DFT results

ordered Sn0.25Ge0.5Si0.25O2 [Imm2, orthorhombic] by r2SCAN → calculated widest band gap in the vicinity of the Fermi level 2.599 eV, calculated ε(lowest unoccupied) − ε(highest occupied) 2.599 eV
D03 Fe3Ga [Fm-3m, cubic] by SevenNet-0 (machine-learned potential) → volume per atom 12.0 Å³ per atom [observed: Fe3Ga (Pm-3m): volume = 12.45 Å³/atom (diffraction)]
Hf3GeO8 [P-43m, cubic], neutral H interstitial defect (H_i), 24-atom cell, chemical potentials of the pure elements by PBE → E_f 3.59 eV
LiMnF3 [P6_322, hexagonal], neutral Cu interstitial defect (Cu_i), 30 atoms per supercell by PBE+U (remark: not the ground state; doubtful: the moment doesn't fit the electron count, so bands are partly filled on this k-mesh) → total spin magnetic moment of the cell 30.55 Bohr magnetons, largest local magnetic moment (spin contribution) 4.747 Bohr magnetons
(001) fcc Co surface, film thickness 5.2 Å by WC (remark: doubtful: it includes the strain energy of another functional's geometry) → E_surf 2.98 J/m² [observed: Co (Fm-3m): mean surface energy = 2.282 J/m² (high temperature, near melting point)]
GaB2As3 [P3m1], C substituting for B (site 1 of 2), 1 in 8 by LDA (remark: doubtful) → total spin magnetic moment of the cell 0.265 Bohr magnetons, largest local magnetic moment (spin contribution) 0.046 Bohr magnetons
TiVSi4 [P2_1/m, monoclinic] by SCAN (remark: doubtful: it includes the strain energy of another functional's geometry) → formation energy per atom -0.38 eV atom⁻¹
(100) anti-Ruddlesden-Popper Sr4Sb2O surface [I4/mmm, tetragonal], film thickness 12.3 Å by MACE-MPA-0 (machine-learned potential) → E_surf 0.63 J/m²
Mn2Pd3Ni3 [P-4m2, tetragonal], Ti on the Mn site (Ti_Mn) (next to 4 Ni and 8 Pd), site fraction 1/8 by PBE → unit cell dimension a 3.749 Å, lattice parameter c 7.582 Å, mean distance between the dopant and its 12 nearest neighbours 2.692 Å, ΔV/V (per-atom volumes) 0.055 %
bütschliite K2CaC2O6, neutral C vacancy (V_C), 33-atom cell, chemical potentials of the pure elements by SevenNet-0 (machine-learned potential) → E_f 7.71 eV
(100) CaBeZnGe2 surface [P4/nmm, tetragonal], film thickness 8.1 Å by LDA → E_surf 1.06 J/m²
Cu2Au7Zn3 [P-62m, hexagonal] by PBE → formation energy per atom -0.07 eV atom⁻¹
HfTi2VO8 [Pm, monoclinic], neutral O vacancy (Vac_O) (site 6 of 8), 24 atoms per supercell by r2SCAN → total spin magnetic moment of the cell 2 Bohr magnetons, largest local magnetic moment (spin contribution) 0.989 Bohr magnetons
LiMnO2 [P2/c, monoclinic], Sn on the Mn site (Sn_Mn), site fraction 1/8 by PBEsol (remark: doubtful: the moment doesn't fit the electron count, so bands are partly filled on this k-mesh) → total spin magnetic moment of the cell 3.525 Bohr magnetons, largest local magnetic moment (spin contribution) 3.692 Bohr magnetons
ordered Sc0.75In0.25N [R-3m, rhombohedral] by PBEsol → calculated energy band gap 0.59 eV
ordered W0.5Mo0.5S2, two-dimensional (2D) nanosheet by PBE → E_vac − E_VBM 5.73 eV
(110) IrPd surface [P4/mmm, tetragonal], film thickness 3.9 Å by PBE → density of electronic states g(E) within roughly 0.2 eV on either side of the Fermi level 1.805 states/eV per atom
rutile-type ZrO2 [P4_2/mnm, tetragonal] by MACE-MPA-0 (machine-learned potential) → formation energy per atom -3.48 eV atom⁻¹ [observed: ZrO2 (monoclinic, P21/c): formation enthalpy = -258.5 kcal/mol (298 K)]
WVS4 [Pmmn, orthorhombic], two-dimensional (2D) nanosheet, 2 layers thick by rev-vdW-DF2 → ⟨dNN⟩ 2.365 Å, distance between the outermost atomic planes 9.094 Å, average interlayer spacing 6.031 Å
(100) TaNiAl2 surface [I-4m2, tetragonal], film thickness 3.8 Å by LDA → E_surf 1.96 J/m²
Al2CO [Ima2, orthorhombic] by PBE → volume per atom 11.6 Å³ per atom
(11-20) BiFeO3 surface [R3c, rhombohedral], film thickness 8.2 Å by PBEsol (remark: not the ground state) → ⟨dNN⟩ 1.959 Å, height difference between the highest and lowest nuclei in the film 7.419 Å, minimum interatomic distance 1.792 Å
Al3PAs2 [I-4m2, tetragonal] by PBEsol → formation energy per atom -0.47 eV atom⁻¹
HfZrNb2O8 [P422] by LDA (remark: doubtful: it includes the strain energy of another functional's geometry) → formation energy per atom -3.29 eV atom⁻¹
NbSiC2 [P3m1], (11-20) surface, 4.8 Å film by PBE → density of electronic states g(E) within roughly 0.2 eV on either side of the Fermi level 0.354 states/eV per atom
LaB6 [Pm-3m], Sr substituting for La, 1 in 8 by r2SCAN → substitution energy 0.74 eV
(010) ordered In0.5Ga0.5N surface [Cm, monoclinic], film thickness 6.7 Å by PET-OMat-S (machine-learned potential) → E_surf 1.31 J/m²
ordered GaSe0.5S0.5 [P3m1, trigonal], Cd on the Ga site (Cd_Ga) (site 4 of 4), site fraction 1/16 by PBE+D3(BJ) → calculated widest band gap in the vicinity of the Fermi level 0.717 eV, calculated ε(lowest unoccupied) − ε(highest occupied) 0.000 eV
α-SnO [P4/nmm] by rev-vdW-DF2 → unit cell dimension a 3.846 Å, lattice parameter c 4.845 Å, crystal density 6.244 g/cm³, ⟨dNN⟩ 2.246 Å, average interlayer spacing 4.845 Å [observed: a = 3.802, c = 4.836 Å (tetragonal), density = 6.45 g/cm³ (tP4)]
HfTiV2O8 [Pm] by PET-OMat-S (machine-learned potential) → bulk modulus K 82 GPa
Si2CGe [Cm, monoclinic] by PBE → density of electronic states g(E) within roughly 0.4 eV on either side of the Fermi level 0.121 states/eV per atom
In2NAs [R3m] by PBEsol → density of electronic states g(E) within roughly 0.4 eV on either side of the Fermi level 0.191 states/eV per atom